First-principles data

| Crystal | Symmetry | System | Functional | Result | expt. |
|---|---|---|---|---|---|
| Al₄AsP₃ | P4̄m2, no. 115 | (001) biaxial strain, ε∥ = +1.5% | PBE | unit cell dimension a 3.993 Å; unit cell dimension c 10.97 Å | - |
| Na₃O₄Sb | P2/c, no. 13 | substitutional N on the O site (N_O) (5-fold site), 6.25% N-doped | r²SCAN | unit cell dimension a 5.789 Å; b-axis lattice constant 6.589 Å; unit cell dimension c 5.436 Å; mean dopant–nearest-neighbour distance 2.019 Å; per-atom volume change ΔV/V0 1.128 % | - |
| Al₅W | P6₃22, no. 182 | - | PBE | unit cell dimension a 4.910 Å; unit cell dimension c 8.888 Å | - |
| Hf₂N₄TiZr | Pmmm, no. 47 | substitutional O on the N site (O_N) (next to 4 Hf and 2 Ti), substituted fraction x = 1/16 | PBEsol | unit cell dimension a 3.141 Å; b-axis lattice constant 4.469 Å; unit cell dimension c 6.277 Å; doped-site bond distance d_avg, averaged over the 6 nearest neighbours 2.311 Å; per-atom volume change ΔV/V0 0.146 % | - |
| rocksalt FLi | - | - | PBEsol | unit cell dimension a 4.008 Å | a = 4.02 Å (sodium chloride structure, 298 K) |
| In₂PSb | P3m1, no. 156 | substitutional Hg on the In site (Hg_In) (next to 3 P and 1 Sb), substituted fraction x = 1/18 | PBEsol | unit cell dimension a 4.341 Å; unit cell dimension c 7.267 Å; doped-site bond distance d_avg, averaged over the 4 nearest neighbours 2.651 Å; per-atom volume change ΔV/V0 -0.588 % | - |
| Br₃GaLa₃ | Pm3̄m, no. 221 | - | PBE | unit cell dimension a 6.143 Å | a = 6.075 Å (diffraction) |
| MoS₄W | P6̄m2, no. 187 | substitutional P on the S site (P_S) (next to 3 Mo), biaxial ε∥ = -1% on (0001), doping level 1/16 | rev-vdW-DF2 | unit cell dimension a 3.119 Å; unit cell dimension c 12.23 Å; doped-site bond distance d_avg, averaged over the 3 nearest neighbours 2.408 Å; per-atom volume change ΔV/V0 -1.769 % | - |
| HfTi3O8 | Pm | - | PBE | unit cell dimension a 6.092 Å; b-axis lattice constant 3.836 Å; unit cell dimension c 9.203 Å | - |
| GeMgO₆Sc₂ | P2₁/c, no. 14 | - | r²SCAN | unit cell dimension a 5.011 Å; b-axis lattice constant 5.329 Å; unit cell dimension c 8.967 Å | - |
| Hf₂N₅NbTi₂ | Imm2, no. 44 | - | PBEsol | unit cell dimension a 3.087 Å; b-axis lattice constant 4.380 Å; unit cell dimension c 15.47 Å; mass density 9.775 g/cc; average nearest-neighbor distance ⟨dNN⟩ 2.165 Å; shortest interatomic distance d_min 2.130 Å | - |
| In₄P₃Sb | P4̄3m, no. 215 | substitutional Ge on the Sb site (Ge_Sb), substituted fraction x = 1/4 | r²SCAN | unit cell dimension a 6.040 Å; doped-site bond distance d_avg, averaged over the 4 nearest neighbours 2.574 Å; per-atom volume change ΔV/V0 -1.343 % | - |
| Al₂InN₄Sc | P2/m, no. 10 | - | PBEsol | unit cell dimension a 5.247 Å; b-axis lattice constant 3.058 Å; unit cell dimension c 5.324 Å; mass density 5.553 g/cc; average nearest-neighbor distance ⟨dNN⟩ 2.108 Å; lattice angle β of the conventional cell 109.2 deg | - |
| ferroelectric LiNbO3 | R3c | Ti substituting for Nb, 1 in 8 | PBEsol | unit cell dimension a 5.124 Å; unit cell dimension c 13.79 Å; doped-site bond distance d_avg, averaged over the 6 nearest neighbours 1.973 Å; per-atom volume change ΔV/V0 -0.506 % | - |
| tetragonal Al₃Zr | - | - | PBEsol | unit cell dimension a 3.987 Å; unit cell dimension c 17.19 Å | a = 4.01, c = 17.32 Å (tetragonal) |
| In3AlAs4 | R3m | - | PBE | unit cell dimension a 4.294 Å; unit cell dimension c 42.11 Å | - |
| Ga2Te5 | I4/m | - | PBEsol | unit cell dimension a 7.870 Å; unit cell dimension c 6.811 Å; mass density 6.120 g/cc; average nearest-neighbor distance ⟨dNN⟩ 2.703 Å; average distance from Ga to its 4 nearest neighbors 2.652 Å | a = 7.913, c = 6.848 Å (tetragonal), density 5.85 g/cm³ (tetragonal, single crystal, directly measured density) |
| marcasite-type P₂Ru | Pnnm, no. 58 | - | PBEsol | unit cell dimension a 5.102 Å; b-axis lattice constant 5.869 Å; unit cell dimension c 2.862 Å; mass density 6.318 g/cc; average nearest-neighbor distance ⟨dNN⟩ 2.270 Å; shortest interatomic distance d_min 2.238 Å | a = 5.117, b = 5.891, c = 2.871 Å (diffraction, on the paper's own axes), density 6.256 g/cm³ (loellingite, 298 K) |
| Mo₂S₃Se | Cm, no. 8 | - | PBE+D3(BJ) | unit cell dimension a 25.11 Å; b-axis lattice constant 3.179 Å; unit cell dimension c 5.501 Å; mass density 5.686 g/cc; average nearest-neighbor distance ⟨dNN⟩ 2.419 Å; lattice angle β of the conventional cell 102.6 deg | - |
| GaAlO3 | Pmn21 | - | PBEsol | unit cell dimension a 3.055 Å; b-axis lattice constant 4.691 Å; unit cell dimension c 9.853 Å; mass density 3.403 g/cc; average nearest-neighbor distance ⟨dNN⟩ 1.741 Å; shortest interatomic distance d_min 1.681 Å | - |
| HfNbCN | R3m | Zr substituting for Hf, 14.3% Zr | r²SCAN | unit cell dimension a 3.188 Å; unit cell dimension c 15.74 Å; doped-site bond distance d_avg, averaged over the 6 nearest neighbours 2.288 Å; per-atom volume change ΔV/V0 0.260 % | - |
| BaCl₄Sr | P4/mmm, no. 123 | - | PBEsol | unit cell dimension a 4.992 Å; unit cell dimension c 7.107 Å; mass density 3.438 g/cc; average nearest-neighbor distance ⟨dNN⟩ 3.035 Å; shortest interatomic distance d_min 3.020 Å | - |
| Au3TaS2Te2 | Cmm2 | Mo substituting for Ta, under -0.8% of biaxial strain in the (010) plane (on the ordered crystal's own axes), 1 in 4 | LDA | unit cell dimension a 8.106 Å; b-axis lattice constant 8.739 Å; unit cell dimension c 5.881 Å; doped-site bond distance d_avg, averaged over the 2 nearest neighbours 2.281 Å; per-atom volume change ΔV/V0 -0.150 % | - |
| ZrTiSi4 | F222 | Hf substituting for Zr, 16.7% Hf | PBE | unit cell dimension a 4.961 Å; b-axis lattice constant 8.494 Å; unit cell dimension c 8.799 Å; doped-site bond distance d_avg, averaged over the 10 nearest neighbours 2.762 Å; per-atom volume change ΔV/V0 -0.328 % | - |